HgZn2S3 (Cm) by RS-DDH -> theoretical bandgap 1.8 eV
monoclinic NiTi, +2% uniaxial strain along [100] by HSE06 -> theoretical bandgap 0.0 eV; vs expt.: unstrained NiTi (martensite, P21/m): band gap = 0 eV (metallic, no gap)
sodium lithium selenide (NaLi2Se9) (#44) by HSE06 -> theoretical bandgap 0.0 eV
intermetallic Ti2WAl (#123) by MS2 -> theoretical bandgap 0.0 eV
Na3In3SeS5 (P31m), at 1 GPa by DD-r2SCANH -> theoretical bandgap 3.5 eV
Cs2AcLaSe2S2 (#10) by r2SCAN+SOC -> theoretical bandgap 2.5 eV
ordered In0.75Al0.25Sb (#6) by HSE06 -> theoretical bandgap 0.7 eV
iron osmium rhodium germanide (FeOsRhGe) (#216) by HISS -> theoretical bandgap 0.0 eV
zinc-blende GaAs (#216), +4.5% uniaxial strain along [001] by PBEsol (remark: doubtful: the gap is so narrow that the bands may be crossed or inverted) -> theoretical bandgap 0.1 eV; vs expt.: unstrained GaAs (F-43m): band gap = 1.42 eV (300 K, bulk)
In6P5Sb (#21), on the lattice of In6P5As by HSE06 -> theoretical bandgap 1.1 eV; vs expt.: In6P5Sb (alloy, F-43m): band gap = 1.03 eV (film, 10 K, fit to optical absorption spectrum)
cesium potassium silver antimonide (CsKAgSb) (#11), -3.6% biaxial strain in the (001) plane by vdW-DF-cx -> theoretical bandgap 1.0 eV
niobium phosphide (NbP2) (#12), +2.4% uniaxial strain along [010] by PBEsol -> theoretical bandgap 0.0 eV
strontium zinc fluoride (SrZn2F6) (#162), +1% uniaxial strain along [1-100] by MN15-L -> theoretical bandgap 4.6 eV
GeSb2S4 (#166) by r2SCAN+rVV10 -> theoretical bandgap 0.6 eV
intermetallic Au2Cu (#129) by HSEsol -> theoretical bandgap 0.0 eV
intermetallic Sr2Rh3Sn (#166) by vdW-DF2 -> theoretical bandgap 0.0 eV
barium lanthanum tantalum oxide (Ba2LaTaO6) (#148), -2.4% biaxial strain in the (10-10) plane by HSE06 -> theoretical bandgap 5.1 eV
Hg2Zn3S5 (R3m), +2% uniaxial strain along [11-20], other dimensions held by HSE06 -> theoretical bandgap 1.5 eV
Al6PAs5 (#21) by LDA -> theoretical bandgap 1.2 eV
beryllium gallium aluminum telluride (BeGaAlTe4) (#82), +1.6% biaxial strain in the (001) plane, other dimensions held by HSE06 -> theoretical bandgap 1.9 eV
B19 WIr (#51), -1.5% biaxial strain in the (100) plane by MS1 -> theoretical bandgap 0.0 eV
intermetallic Ca2Mg3Cu (#166) by HSEsol -> theoretical bandgap 0.0 eV
hafnium niobium oxide (HfNbO4) (#109) by PBEsol -> theoretical bandgap 0.0 eV
Sr3OTe2 (#164) by DD-r2SCANH -> theoretical bandgap 2.6 eV